Calculated properties

Formula  Space group  Case  Method  Remark  Result  measured
Sn4S3Se5  P3m1, #156  P atom occupying a Se lattice site (site 2 of 5), 1 in 15  r2SCAN+D3(BJ)  doubtful  calculated widest gap near the Fermi level 0.390 eV  -
WSSe  P-6m2  -  r2SCAN+D3(BJ)  -  calculated widest gap near the Fermi level 0.843 eV; calculated gap between filled and empty levels 0.843 eV  WSSe (P3m1): optical gap 1.84 eV (film, 1 layer, photoluminescence band centre)
Mg2ZrTiO6  P4mm, #99  -  DFT-PBEsol  -  calculated widest gap near the Fermi level 2.816 eV; calculated gap between filled and empty levels 2.816 eV  -
GaBP2  P-4m2, #115  neutral interstitial Kr atom, 32-atom cell  B3LYP  -  calculated widest gap near the Fermi level 1.428 eV; calculated gap between filled and empty levels 1.428 eV  -
Ba2SrB2O6  C2/m, #12  neutral B vacancy, 33-atom cell  DFT-HSE06  doubtful  calculated widest gap near the Fermi level 2.324 eV  -
K3SiTe3  C2/m, #12  neutral Te vacancy (7-fold site), 28-atom cell  DFT-HSE06  -  calculated widest gap near the Fermi level 2.171 eV; calculated gap between filled and empty levels 2.171 eV  -
SrCu2O2  I4_1/amd, #141  B atom occupying a Cu lattice site, 25% B  DFT-HSE06  doubtful: the cell's symmetry or starting geometry may have kept it from a lower structure  calculated widest gap near the Fermi level 0.384 eV; calculated gap between filled and empty levels 0.384 eV  SrCu2O2 (I41/amd): band gap 3.2 eV (p-type)
Rb3NiO2  P42/mnm  Co substituting for Ni, 1 in 4  DFT-r2SCAN  -  calculated widest gap near the Fermi level 0.773 eV; calculated gap between filled and empty levels 0.773 eV  -
rhombohedral Al4C3  -  Ir atom occupying an Al lattice site (4-fold site), 1 in 36  DFT-HSE06  -  calculated widest gap near the Fermi level 1.463 eV; calculated gap between filled and empty levels 1.463 eV  undoped Al4C3 (R-3m): band gap 3.0 eV (approximate value)
monoclinic LaTaO4  -  -  r2SCANh  -  calculated widest gap near the Fermi level 4.858 eV; calculated gap between filled and empty levels 4.858 eV  -
Ga3BP4  P-4m2, #115  Cd atom occupying a Ga lattice site (site 2 of 2), 1 in 12  DFT-HSE06  -  calculated widest gap near the Fermi level 0.749 eV; calculated gap between filled and empty levels 0.000 eV; largest spin moment on one atom 0.103 μB  -
β-Ag2HgI4  -  -  PBEsol+D3(BJ)  -  calculated widest gap near the Fermi level 1.149 eV; calculated gap between filled and empty levels 1.149 eV  Ag2HgI4 (I-4): band gap 2.45 eV (nanostructure, diffuse reflectance)
chalcopyrite-type ZnSnSb2  -  vanadium atom occupying a Sn lattice site, 10% V  DFT-HSE06  doubtful: the cells may be in different spin or electronic states, so their differences needn't come from the stated change  calculated widest gap near the Fermi level 0.550 eV  undoped ZnSnSb2 (chalcopyrite, I-42d): band gap 0.4 eV (298 K)
AgInSTe  I2_12_12_1, #24  -  DFT-HSE06  -  calculated widest gap near the Fermi level 1.158 eV; calculated gap between filled and empty levels 1.158 eV  -
Ga2O3  P63/mmc  Ge substituting for Ga (6-fold site), 1 in 16  DFT-HSE06  -  calculated widest gap near the Fermi level 3.384 eV; calculated gap between filled and empty levels 0.000 eV  Ga2O3 (C2/m): optical gap 4.92 eV (the energy of the lowest exciton, at an unstated temperature, by spectroscopic ellipsometry, on a single crystal)
yavapaiite-type BaHfP2O8  -  -  HISS  -  calculated widest gap near the Fermi level 7.750 eV; calculated gap between filled and empty levels 7.750 eV  -
BiNbO4  P-1  Cu substituting for Bi (7-fold site), 1 in 4  r2SCAN+rVV10  doubtful  calculated widest gap near the Fermi level 1.987 eV  BiNbO4 (P-1): optical gap 3.36 eV (at an unstated temperature, by diffuse reflectance, on a polycrystal)
Sn3Si5  Pm  -  rev-vdW-DF2  -  calculated widest gap near the Fermi level 0.206 eV; calculated gap between filled and empty levels 0.206 eV  -
CsLiSeO4  F-43m, #216  neutral Se vacancy, 56-atom cell  CAM-B3LYP  doubtful: the cell's symmetry or starting geometry may have kept it from a lower structure  calculated widest gap near the Fermi level 6.455 eV; calculated gap between filled and empty levels 6.455 eV; net spin moment of the cell 6 μB; largest spin moment on one atom 1.289 μB  -
ZnAl2SeTe3  P1, #1  -  DFT-HSE06  -  calculated widest gap near the Fermi level 2.455 eV; calculated gap between filled and empty levels 2.455 eV  -
BaWN3  P1, #1  C atom occupying a N lattice site (site 6 of 6), 16.7% C  DFT-HSE06  -  calculated widest gap near the Fermi level 0.628 eV; calculated gap between filled and empty levels 0.628 eV; net spin moment of the cell 1 μB; largest spin moment on one atom 0.121 μB  -
SbAs3Te6  P2_1/m, #11  S atom occupying a Sb lattice site, 1 in 4  HSE06+D3(BJ)  -  calculated widest gap near the Fermi level 0.579 eV; calculated gap between filled and empty levels 0.000 eV  -
Zn3Ga2Ge3N8  P-4, #81  neutral Ga vacancy (site 2 of 2), 32-atom cell  DFT-HSE06  -  calculated widest gap near the Fermi level 1.175 eV; calculated gap between filled and empty levels 0.086 eV; net spin moment of the cell 3 μB; largest spin moment on one atom 0.499 μB  -
2H-MoSe2  -  -  GFN1-xTB (tight binding)  doubtful: it relaxed to a cell whose proportions differ from the given one's by over 8%  calculated widest gap near the Fermi level 1.033 eV; calculated gap between filled and empty levels 1.033 eV  band gap 1.08 eV (2H, 300 K, photocurrent spectroscopy)